DFT results

PBE+D3(BJ) predicts that a neutral missing Se atom (v_{Se}) (site 1 of 4) in NbW3S4Se4 (No. 156) (36-atom supercell) has a density of electronic states g(E) within roughly 0.4 eV on either side of the Fermi level of 0.217 states/eV per atom.
HSE06@PBE predicts that Al2GaPAs2 (Imm2) has a computed Eg of 2.12 eV.
r2SCAN gives CrTaO4 (No. 109) a net spin moment of 0.50 Bohr magnetons per atom.
PBE gives a (010) slab of TiVO4 (No. 65) (6.6 Å thick) a surface formation energy of 0.16 J/m².
PET-OMat-S (machine-learned potential) gives a neutral missing Ba atom (v_{Ba}) in rock-salt BaS (No. 225) (Ba-rich environment, 32 atoms per supercell) an E_form of 6.61 eV.
PBE gives ScIn3N4 (No. 221) a computed largest energy gap near the Fermi level of 0.275 eV and a computed HOMO-LUMO energy gap ΔEHL of 0.275 eV.
MACE-MPA-0 (machine-learned potential) gives Ti substituting for Hf (site 2 of 2) in Hf3ZrO8 (Pmm2) (1 in 6) a substitutional energy of 1.70 eV.
PBE+D3(BJ) predicts that an ultrathin sheet of Sn5S9Se (No. 8) (1L) (remark: doubtful) has a CBM effective mass of 0.37 m_0.
r2SCAN gives elpasolite Cs2NaYF6 (Fm-3m) a length of lattice vector a of 9.013 Å. When it is measured, a = 9.075 Å (powder, diffraction).
PBE predicts that SnSiGe2 (No. 156) has a density of electronic states g(E) within roughly 0.4 eV on either side of the Fermi level of 0.117 states/eV per atom, a maximum zone-centre phonon frequency ω_max of the modelled cell of 360.9 cm-1 and an alloy formation enthalpy from the P3m1 parent compounds SnSi3 and SnGe3 of 17.51 meV atom⁻¹.
PET-OMAD-S (machine-learned potential) gives a neutral missing Zn atom (v_{Zn}) (site 3 of 6) in Zn6S4SeTe (No. 156) (36-atom supercell, referenced to the pure elements) an E_form of 2.96 eV.
LDA predicts that a neutral missing Ca atom (v_{Ca}) in calcite (CaCO3) (40-atom supercell, referenced to the pure elements) (remark: doubtful: it includes the strain energy of another functional's geometry) has an E_form of 10.42 eV.
PBE gives an ultrathin sheet of GeSe2 (No. 164) (number of layers: 4) a computed Eg of 0.00 eV. Experimentally, bulk GeSe2 (amorphous, glass) has an optical gap of 2.24 eV (approximate).
LDA predicts that a (0001) slab of beta-Si3N4 (No. 176) (5.9 Å thick) has a VBM depth below vacuum of 6.61 eV.
SevenNet-0 (machine-learned potential) gives Pb incorporated on the Bi sublattice (Pb_{Bi}) (site 3 of 4) in Bi4I3Br (No. 8) (1 in every 12 substituted) (remark: doubtful: it includes the strain energy of another functional's geometry) a substitutional energy of -0.46 eV.
r2SCAN+D3(BJ) predicts that a neutral Sb-on-S antisite in paraelectric SbSI (Pnma) (24-atom cell) has an average outward breathing displacement of the defect's nearest neighbours of 0.081 Å and a displacement d_max of the most displaced host atom of 0.224 Å.
PBE gives Cl incorporated on the O sublattice (Cl_{O}) (site 2 of 4) in Ba2SrZr2SnO9 (No. 65) (1 in every 18 substituted) a length of lattice vector a of 6.188 Å, a unit cell dimension b of 18.49 Å, a unit-cell parameter c of 4.182 Å, a ⟨d⟩ from the doped site to its 2 NNs of 2.638 Å and a ΔV_atom/V_atom of 8.168 %.
r2SCAN gives TiNbCoRu (No. 74) a density of electronic states g(E) within roughly 0.4 eV on either side of the Fermi level of 0.490 states/eV per atom, a spin polarization near EF of 42.63 % and a maximum local spin moment of 1.693 μB.
LDA predicts that Sn2Pb5Si (Pm) has a formation energy of 0.23 eV atom⁻¹.
LDA gives a neutral H interstitial defect (H_{i}) in zinc-blende TiC (No. 216) (Ti-rich environment, 32 atoms per supercell) an E_form of -0.54 eV.
r2SCAN predicts that Te incorporated on the As sublattice (Te_{As}) in boron subarsenide (B6As) (1 in every 4 substituted) (remark: doubtful: it includes the strain energy of another functional's geometry) has a substitutional energy of 3.18 eV.
PBE predicts that LuNiP (F-43m) has a V/N of 16.9 Å³/atom.
PBEsol gives a (100) slab of SbVTe4 (No. 31) (7.2 Å thick) a surface formation energy of 0.31 J/m².
LDA gives a neutral missing Ga atom (v_{Ga}) in Cu2GaBSe4 (No. 82) (32-atom supercell, referenced to the pure elements) an E_form of 2.19 eV.